First-principles data

compound & space group & system & measured & functional & remark & result \\
\hline
monoclinic Si3CO8 & C2, No. 5 & - & - & MACE-MPA-0 (machine-learned potential) & - & formation energy from the elements -2.43 eV/atom \\
orthorhombic WPtPd & Imm2, No. 44 & ε_biax = -2.4% in the (001) plane & - & DFT (PBEsol) & - & electronic density of states near the Fermi level (within about 0.2 eV) 0.547 states/eV per atom; Fermi velocity averaged over the Fermi surface 5.191 10⁵ m/s; strain energy per atom 32.53 meV per atom; mean in-plane stress σ_∥ (positive = tensile) -15.18 GPa \\
orthorhombic NaPbVO4 & Pnma, No. 62 & - & - & PBE+U & - & unit cell dimension a 10.77 Å; cell parameter along the b axis 7.421 Å; c 5.635 Å \\
FePt & Pm-3m & on the lattice of FeCo & unstrained FePt (P4/mmm): saturation moment per atom = 1.7 μB (magnetization) & DFT (PBE) & - & net magnetic moment μ 1.45 μB per atom \\
monoclinic SiGeO4 & P21/c, No. 14 & - & - & r2SCAN meta-GGA & - & shortest bond length from O to its first coordination sphere 1.755 Å; longest O bond length in the first coordination shell 1.888 Å \\
hexagonal Pd2Ge & P-62m & +1.5% biaxial strain in the (10-10) plane & - & WC & - & electronic density of states near the Fermi level (within about 0.2 eV) 0.240 states/eV per atom \\
orthorhombic WCo7 & Pmm2, No. 25 & at the lattice parameters of FeCo7 & - & DFT-LDA & - & net magnetic moment μ 0.94 μB per atom \\
trigonal Ga4TeSe3 & P3m1, No. 156 & ε_biax = -3% in the (0001) plane & - & GW (G₀W₀@PBE) & - & theoretical min. direct gap 1.575 eV \\
monoclinic Mn2SeTe & P2/m, No. 10 & - & - & HSE06 hybrid DFT & - & net magnetic moment μ 0.00 μB per atom \\
orthorhombic Ta3N5 & Imm2, No. 44 & (001) plane strained biaxially by +3%, remaining dimensions unchanged & - & GLLB-SC & - & harmonic mean of the directional hole effective masses 1.204 mₑ \\
rhombohedral Ga5PAs2Sb2 & R3m, No. 160 & external pressure of 6 GPa & - & DFT (PBE) & - & atomic volume 23.4 A^3/atom \\
tetragonal FeAu7 & I4/mmm, No. 139 & uniaxial strain ε = +1% along [110] & - & EAM (force field) & - & atomic volume 16.2 A^3/atom \\
Ta3Al5 & Pmmm & - & - & r2SCAN meta-GGA & - & formation energy from the elements -0.27 eV/atom \\
hexagonal Sc9W4Co & P63/mmc, No. 194 & - & - & DFT (PBE) & - & largest atomic spin magnetic moment 0.000 Bohr magnetons \\
tetragonal Nb4VSi & P4/mcc, No. 124 & - & - & DFT (PBE) & - & electronic density of states near the Fermi level (within about 0.4 eV) 1.148 states/eV per atom \\
monoclinic MgSn2CdO4 & Pm, No. 6 & - & - & DFT-LDA & - & atomic volume 15.8 A^3/atom \\
tetragonal Co2ZnSn & P4/mmm, No. 123 & FM & - & MS2 & - & electronic density of states near the Fermi level (within about 0.4 eV) 0.528 states/eV per atom; spin polarization near E_F -4.16 %; largest atomic spin magnetic moment 0.756 Bohr magnetons \\
NaNO2 & Imm2 & -3.6% biaxial strain in the (100) plane & unstrained NaNO2 (Imm2): optical gap = 3.14 eV (293 K) & DFT (PBEsol) & - & theoretical min. direct gap 2.653 eV \\
tetragonal SrCaPb2O6 & P4/mmm, No. 123 & - & - & MACE-MPA-0 (machine-learned potential) & - & lowest zone-centre optic mode frequency (negative when imaginary) -217.8 cm^-1 \\
tetragonal CsAgF2 & P4/mmm, No. 123 & - & - & DFT (PBEsol) & - & formation energy from the elements -1.55 eV/atom \\
tetragonal TlGaPAs & I-4m2, No. 119 & - & - & r2SCAN+D3(BJ) & doubtful: it includes the strain energy of another functional's geometry & ΔE relative to the Pmm2 configuration 1.187 meV per atom \\
ZrNiGe & F-43m & on the lattice of TiNiGe & - & DFT (PBEsol) & - & G_H 114.2 GPa; VRH-averaged elastic modulus E 297.2 GPa; single-crystal elastic constant C11 415.9 GPa; single-crystal elastic constant C12 166.3 GPa; single-crystal elastic constant C44 107.6 GPa \\
trigonal GeSi3O8 & P3m1, No. 156 & - & - & AM05 & - & formation energy from the elements -2.34 eV/atom \\
trigonal Al3As2Sb & P3m1, No. 156 & uniaxial strain ε = +0.75% along [1-100] & - & DFT (PBEsol) & - & strain energy per atom 0.392 meV per atom; uniaxial tensile stress (negative in compression) 0.697 GPa \\
rhombohedral ZnSnO3 & R3c, No. 161 & ε_biax = +2% in the (0001) plane & - & rigid-ion Morse (force field) & - & atomic volume 11.3 A^3/atom \\
Ti2Se3Te & P3m1 & +1% biaxial strain in the (0001) plane & - & PBE+D3(BJ) & - & atomic volume 22.6 A^3/atom \\
orthorhombic BaTeF6 & Fdd2, No. 43 & - & - & HSE06@PBE & - & theoretical bandgap 7.17 eV \\
tetragonal VZn2Al & P4/mmm, No. 123 & ε_biax = -1% in the (100) plane & - & PET-MAD-S 1.6 (machine-learned potential) & - & strain energy per atom 1.829 meV per atom; mean in-plane stress σ_∥ (positive = tensile) -2.148 GPa \\
trigonal IrNi3Cu2Al4 & P3m1, No. 156 & - & - & AM05 & - & atomic volume 13.5 A^3/atom \\
Ga2TeSe & - & sheet, +4.5% uniaxial strain along a shortest lattice vector, other dimensions held & - & r2SCAN meta-GGA & - & strain energy per atom 13.15 meV per atom; 2D uniaxial stress σ (positive in tension) 2.798 N/m \\
cubic ZnSe & Fm-3m, No. 225 & - & ZnSe (F-43m): volume = 22.55 Å³/atom (diffraction) & MACE-MPA-0 (machine-learned potential) & - & atomic volume 19.2 A^3/atom \\
Bi2Te3 & R-3m & +1.6% biaxial strain in the (0001) plane & - & r2SCAN+D3(BJ)-ATM+SOC & - & strain energy per atom 3.289 meV per atom; mean in-plane stress σ_∥ (positive = tensile) 0.927 GPa \\